{"compound": "Ge4S5Se2Te", "space_group": "Cm, #8", "method": "rSCAN", "density of states within about 0.4 eV of the Fermi level [states/eV per atom]": 0.245}
{"compound": "AsGaIn7Sb7", "space_group": "Cm, #8", "method": "PET-OMat-S (machine-learned potential)", "remark": "without LO-TO splitting", "highest zone-center phonon frequency [cm-1]": 213}
{"compound": "GaAlAs2", "space_group": "Cm", "method": "DFT (LDA)", "mean electron effective mass [m_e]": 0.08}
{"compound": "AgAlCu2", "space_group": "Imm2, #44", "system": "-2.4% [001] uniaxial strain", "method": "DFT (PBEsol)", "volume [Å³/atom]": 13.4}
{"compound": "wurtzite zinc oxide", "space_group": "P63mc, #186", "method": "DFT (PBE)", "lowest optical phonon at the zone centre (negative if imaginary) [cm⁻¹]": 91.67}
{"compound": "AgGaSSe", "system": "sheet, on the lattice of InGaSSe", "method": "MS2", "remark": "doubtful", "work function [eV]": 5.46}
{"compound": "carbon", "system": "two-dimensional crystal", "method": "SevenNet-0 (machine-learned potential)", "lowest optical phonon at the zone centre (negative if imaginary) [cm⁻¹]": 848.1}
{"compound": "FePTe3", "system": "two-dimensional crystal", "method": "WC", "calculated band gap [eV]": 0.00}
{"compound": "GeSiV", "space_group": "Fdd2, #43", "method": "MACE-MPA-0 (machine-learned potential)", "bulk modulus [GPa]": 170}
{"compound": "Sb4GaVS10", "space_group": "Cm", "method": "DFT (PBE)", "density [g/cm³]": 3.754, "mean distance to the nearest neighbour [Å]": 2.365, "lattice constant a [Å]": 6.905, "lattice constant b [Å]": 18.11, "lattice constant c [Å]": 6.567, "β of the conventional cell [°]": 90.06}
{"compound": "ScNbGe2", "space_group": "Pmn21", "method": "PET-OMat-S (machine-learned potential)", "volume [Å³/atom]": 18.0}
{"compound": "NiSiV", "space_group": "F-43m, #216", "system": "[001]–[110] shear strain: +1.12%", "method": "SevenNet-l3i5 (machine-learned potential)", "energy relative to the unstrained cell [meV/atom]": 0.318, "shear stress [GPa]": 0.666}
{"compound": "WMo3O12", "space_group": "Pm", "system": "-2.4% biaxial strain in the (001) plane", "method": "r2SCAN+rVV10", "remark": "without LO-TO splitting", "highest zone-center phonon frequency [cm-1]": 1070}
{"compound": "rock-salt silver chloride", "space_group": "Fm-3m, #225", "system": "-0.8% [001] uniaxial strain", "method": "DFT (LDA)", "mean electronic relative permittivity": 5.390, "long-wavelength refractive index (mean over directions)": 2.322, "birefringence (extraordinary less ordinary index)": 0.019, "measured": "unstrained AgCl (Fm-3m): electronic permittivity = 3.9, refractive index = 1.978 (at 10500 nm, 297 K)"}
{"compound": "TiVN2", "space_group": "Pmm2", "method": "SevenNet-l3i5 (machine-learned potential)", "formation energy [eV/atom]": -1.32}
{"compound": "ScTe2Tl", "space_group": "I4/mcm, #140", "method": "DFT (r2SCAN)", "remark": "without LO-TO splitting", "highest zone-center phonon frequency [cm-1]": 278}
{"compound": "Pb2SSe", "system": "sheet, -1.5% biaxial strain in its plane", "method": "PBE0@PBE", "calculated smallest direct gap [eV]": 2.213}
{"compound": "TiSiC2", "space_group": "P3m1", "system": "on the lattice of ZrSiC2", "method": "DFT (PBEsol)", "mean distance to the nearest neighbour [Å]": 2.016, "mean distance from the Ti site to its 4 nearest neighbours [Å]": 2.086}
{"compound": "CdSn3O4", "space_group": "Cm", "system": "on the lattice of CdZn3O4", "method": "PW91", "remark": "doubtful: the gap is so narrow that the bands may be inverted", "mean electron effective mass [m_e]": 0.31}
{"compound": "zinc aluminate spinel", "space_group": "Fd-3m, #227", "system": "-2.4% biaxial strain parallel to (001)", "method": "DFT (PBE)", "density [g/cm³]": 4.558, "mean distance to the nearest neighbour [Å]": 1.913, "shortest distance from Zn to its first shell of neighbours [Å]": 1.959, "longest distance from Zn to its first shell of neighbours [Å]": 1.959, "strain normal to the (001) plane [%]": 2.585, "measured": "unstrained ZnAl2O4 (gahnite, Fd-3m): density = 4.62 g/cm³ (298 K, specific gravity)"}
{"compound": "Co3PdSi4", "space_group": "R3", "system": "-1% biaxial strain in the (10-10) plane", "method": "WC", "density of states within about 0.2 eV of the Fermi level [states/eV per atom]": 0.417, "energy relative to the unstrained cell [meV/atom]": 2.513, "mean in-plane stress, positive in tension [GPa]": -3.736}
{"compound": "Fe2Mn", "space_group": "P-3m1, #164", "system": "-3% biaxial strain parallel to (0001)", "method": "DFT (LDA)", "lowest optical phonon at the zone centre (negative if imaginary) [cm⁻¹]": 170.6}
{"compound": "AsSbSe2Te", "space_group": "R3m, #160", "method": "DFT (LDA)", "shear modulus (Hill average) [GPa]": 32.17, "Young's modulus (Hill average) [GPa]": 79.87, "elastic constant C11 [GPa]": 105.7, "elastic constant C12 [GPa]": 31.74, "elastic constant C13 [GPa]": 34.30}
{"compound": "antimony(III) oxide", "space_group": "Pccn, #56", "system": "+1.5% biaxial strain parallel to (001)", "method": "DFT (PBEsol)", "hole mass (harmonic mean over directions) [m_e]": 0.894, "energy relative to the unstrained cell [meV/atom]": 1.455, "mean in-plane stress, positive in tension [GPa]": 1.180}